Computed values

[GGA-PBE] Ir2ZnSi2 (P-3m1), +0.5% biaxial strain in the (0001) plane: volume = 15 Å³/atom
[PBE+rVV10L] GaN (P63/mmc): volume = 16 Å³/atom [measured: GaN (P63mc): volume = 11.52 Å³/atom (diffraction)]
[PET-MAD-S 1.6 (machine-learned potential)] Ga8P3As2Sb3 (P3m1): volume = 24 Å³/atom
[LDA] Sn2GeSe3 (P-3m1), biaxial ε∥ = +3%, (10-10) plane: volume = 25 Å³/atom
[GGA-PBEsol] Nb2TaK3O9 (Cm): volume = 13 Å³/atom
[r²SCAN] NiAs-type CrSb (P63/mmc), at 10 GPa (remark: doubtful): volume = 19 Å³/atom [measured: CrSb (P63/mmc) at ambient pressure: volume = 19.88 Å³/atom (diffraction)]
[PET-MAD-S 1.6 (machine-learned potential)] K2TaNbO6 (P4mm), -1.5% uniaxial strain along [100]: volume = 13 Å³/atom
[GGA-PBE] CO2 (P6222): volume = 8 Å³/atom [measured: CO2 (Pa-3): volume = 14.82 Å³/atom (150 K, diffraction)]